V2O5 (Pmmn): calculated and measured properties

Band gap
- lab: 2.47 eV (optical gap, orthorhombic alpha-V2O5, powder, UV-Vis absorption)
- calculated, GW (G0W0@r²SCAN): 3.95 eV
- calculated, LDA: 1.30 eV
- calculated, r2SCAN: 1.65 eV
- calculated, HSE06: 3.73 eV
- calculated, PBE: 2.06 eV
- calculated, PBE0: 4.49 eV

Electronic dielectric constant
- lab: 4
- calculated, HSE06: 3.97

Volume
- lab: 12.91 Å³/atom (diffraction)
- lab: 12.65 Å³/atom (diffraction)
- lab: 12.80 Å³/atom (292 K, diffraction)
- calculated, LDA: 11.52 Å³/atom
- calculated, HSE06: 13.82 Å³/atom
- calculated, PBE0: 13.78 Å³/atom
- calculated, PBE: 14.37 Å³/atom